DFT results

[MACE-MPA-0 (machine-learned potential)] hcp Au, +3.6% [11̄00]/[0001] shear strain (remark: without LO-TO splitting): top optical phonon = 131 cm-1
[PBE] sphalerite ZnTe, under biaxial strain of +2.4% in the (001) plane (remark: without LO-TO splitting): top optical phonon = 162 cm-1; vs experiment: unstrained ZnTe (F-43m): highest zone-centre phonon = 176.8 cm⁻¹ (inelastic neutron scattering at room temperature)
[PBEsol+D3] rutile ZnF₂ (space group P4₂/mnm) (remark: without LO-TO splitting): top optical phonon = 526 cm-1; vs experiment: highest zone-centre phonon = 522 cm⁻¹ (rutile, single crystal, B2g mode)
[EAM (force field)] Co-Pt-Pd compound Co₂PtPd (space group Cmmm) (remark: without LO-TO splitting): top optical phonon = 270 cm-1
[MACE-MPA-0 (machine-learned potential)] La2MoSbSe2 (space group P-4m2) (remark: without LO-TO splitting): top optical phonon = 151 cm-1
[LDA] tin sulfide SnS₂, isolated sheet (remark: without LO-TO splitting): top optical phonon = 361 cm-1
[PET-OMat-S+D3(BJ) (machine-learned potential)] ZnGeN₂ (space group P3m1), under biaxial strain of +1.5% in the (0001) plane (remark: without LO-TO splitting): top optical phonon = 739 cm-1; vs experiment: unstrained ZnGeN2 (Pna21): highest zone-centre phonon = 785.9 cm⁻¹ (single crystal, polarized micro-Raman)
[PBE] MgSiO3 (space group R3c), +3% uniaxial strain along [0001] (remark: without LO-TO splitting): top optical phonon = 787 cm-1; vs experiment: unstrained MgSiO3 (R-3): highest zone-centre phonon = 802 cm⁻¹ (powder, 293 K, Raman spectroscopy)
[MACE-MPA-0 (machine-learned potential)] willemite-II Si₃N₄ (remark: without LO-TO splitting): top optical phonon = 919 cm-1; vs experiment: Si3N4 (beta, P63/m): highest zone-centre phonon = 1045 cm⁻¹ (ceramic, 300 K, micro-Raman)
[PBEsol] α-LiH₂N, under biaxial strain of -3% in the (110) plane (remark: without LO-TO splitting): top optical phonon = 3405 cm-1; vs experiment: unstrained LiH2N (tetragonal lithium amide, I-4): highest zone-centre phonon = 3324 cm⁻¹ (powder, Raman microscopy)
[GFN1-xTB (tight binding)] SnCSi₁₄ (space group P4̄2m) (remark: without LO-TO splitting): top optical phonon = 512 cm-1
[PET-MAD-S 1.6 (machine-learned potential)] GeSi3C3Sn (space group Pm) (remark: without LO-TO splitting): top optical phonon = 893 cm-1
[PET-OMAD-S (machine-learned potential)] GeSi7 (space group Cmm2), at 4.5 GPa (remark: without LO-TO splitting): top optical phonon = 541 cm-1
[PET-MAD-S 1.6 (machine-learned potential)] K₅Cl₄I (space group P4/mmm) (remark: without LO-TO splitting): top optical phonon = 198 cm-1
[RPBE] hafnium titanium oxide HfTiO₄ (space group I4̄m2) (remark: without LO-TO splitting): top optical phonon = 642 cm-1
[PET-OMAD-S (machine-learned potential)] barium telluride BaTe₂ (space group I4/mcm) (remark: without LO-TO splitting): top optical phonon = 171 cm-1
[SevenNet-l3i5+D3(BJ) (machine-learned potential)] hafnium titanium sulfide Hf₃TiS₈ (space group P2/m) (remark: without LO-TO splitting): top optical phonon = 352 cm-1
[rigid-ion Morse (force field)] cuprite (Cu₂O), under biaxial strain of -1.5% in the (001) plane (remark: without LO-TO splitting): top optical phonon = 719 cm-1; vs experiment: unstrained Cu2O (cuprite, Pn-3m): highest zone-centre phonon = 605 cm⁻¹ (single crystal, infrared reflectance with Kramers-Kronig transformation)
[PBE] yttrium arsenide YAs (space group Fm3̄m), in the unit cell of YSb (remark: without LO-TO splitting): top optical phonon = 104 cm-1
[PET-OMat-S (machine-learned potential)] Zn2Mn2AsSb (space group P4mm) (remark: without LO-TO splitting): top optical phonon = 212 cm-1
[PET-MAD-S 1.6 (machine-learned potential)] gallium aluminum indium nitride GaAl₃In₂N₆ (space group P3m1) (remark: without LO-TO splitting): top optical phonon = 820 cm-1
[PBE] t-HfO₂, under biaxial strain of -1% in the (001) plane (remark: without LO-TO splitting): top optical phonon = 680 cm-1; vs experiment: unstrained HfO2 (monoclinic, P21/c): highest zone-centre phonon = 774 cm⁻¹ (highest Raman-active mode, Raman spectroscopy)
[PET-OMat-S+D3(BJ) (machine-learned potential)] Lu2O3 (space group R3m) (remark: without LO-TO splitting): top optical phonon = 604 cm-1; vs experiment: Lu2O3 (Ia-3): highest zone-centre phonon = 612 cm⁻¹ (Raman)
[PBE] Al2InN3 (space group Cmc21), +3% biaxial strain in the (001) plane (remark: without LO-TO splitting): top optical phonon = 664 cm-1
[PET-OMAD-S (machine-learned potential)] hafnium vanadium tantalum nitride HfV₂TaN₄ (space group P3m1) (remark: without LO-TO splitting): top optical phonon = 693 cm-1
[PET-OMat-S (machine-learned potential)] PbMgSeTe (space group R3m), on the lattice of PbCdSeTe (remark: without LO-TO splitting): top optical phonon = 176 cm-1
[PET-OMat-S (machine-learned potential)] lanthanum oxide La₂O₃ (space group P3̄m1) (remark: without LO-TO splitting): top optical phonon = 428 cm-1; vs experiment: highest zone-centre phonon = 408 cm⁻¹ (single crystal, Raman spectroscopy)
[PET-OMAD-S (machine-learned potential)] InBAs₂ (space group P4̄m2), under biaxial strain of +3% in the (001) plane (remark: without LO-TO splitting): top optical phonon = 550 cm-1
[PBEsol] cubic ZrCaO₃ (remark: without LO-TO splitting): top optical phonon = 609 cm-1
[PBEsol] tantalum iridium oxide TaIrO₄ (space group Cmmm) (remark: without LO-TO splitting): top optical phonon = 738 cm-1
[MACE-MPA-0 (machine-learned potential)] tantalum nickel silicide TaNiSi (space group F4̄3m) (remark: without LO-TO splitting): top optical phonon = 308 cm-1
[PBEsol] gallium aluminum nitride GaAl₃N₄ (space group P4̄3m) (remark: without LO-TO splitting): top optical phonon = 703 cm-1